DFT results

Within DFT-PBEsol, rock-salt zirconium monocarbide [Fm-3m] is found to have an atomic volume of 12.7 Å3/atom. As measured, ZrC (Fm-3m) has a volume of 12.98 Å³/atom (298 K, diffraction).
Within DFT-PBEsol, InGa3As3Bi [Amm2] (at 3 GPa) is found to have a longest Ga bond length in the first coordination shell of 2.654 Å and a relative change in volume ΔV/V0 of -4.604 %.
BaPt5 [P6/mmm] (-0.75% biaxial strain in the (0001) plane) was studied in SCAN, where its electronic density of states near the Fermi level (within about 0.2 eV) equals 0.512 states/eV per atom.
Within PET-OMat-S (machine-learned potential), Ti [Fm-3m] is found to have a Hill shear modulus of 34.36 GPa, a polycrystalline Young's modulus (Hill) of 90.96 GPa, a single-crystal elastic constant C11 of 116.5 GPa, a single-crystal elastic constant C12 of 70.60 GPa, a single-crystal elastic constant C44 of 45.04 GPa and a Poisson's ratio (Hill) of 0.324. In the lab, Ti (P63/mmc) shows a Young's modulus of 115.7 GPa (isotropic) and a Poisson's ratio of 0.31 (polycrystal, 298 K, typical value, isotropic). In the lab, Ti (α (hcp), P63/mmc) shows a shear modulus of 45.6 GPa (293 K).
Pb2HfSnO6 [Fm-3m] was studied in SCAN, where its atomic volume equals 13.6 Å3/atom.
Within B3LYP, CuAgGa2Se4 [I-4] is found to have a calculated energy gap of 1.58 eV.
Within GFN1-xTB (tight binding), ordered Sn0.125Si0.375Ge0.5 [Amm2] (+2.4% biaxial strain in the (001) plane) is found to have an atomic volume of 24.6 Å3/atom.
1T-platinum diselenide was studied in vdW-DF-cx, where its calculated energy gap equals 0.00 eV. As measured, PtSe2 (1T, P-3m1) has a band gap of 0.62 eV (film, bilayer, scanning tunneling spectroscopy).
Within DFT-PBEsol, ordered Ga0.5Al0.5P [P-4m2] (on the lattice of GaAlAs2) is found to have a lowest ω_opt(Γ) (< 0 if imaginary) of 129.0 cm^-1.
cubic cesium lead tribromide was studied in GW (G0W0@PBEsol), where its calculated energy gap equals 2.47 eV.
Within DFT (LDA), Zn2PtGa [F-43m] is found to have a calculated energy gap of 0.00 eV.
Sc2GaAl2N5 [R-3m] was studied in DFT (LDA), where its me* equals 0.36 m_0.